How well do first-principles methods describe BaCo2V2O8 (I41/acd)?

Volume: calculated: r²SCAN+U 12.57 Å³/atom | measured: 12.55 Å³/atom (298 K, diffraction)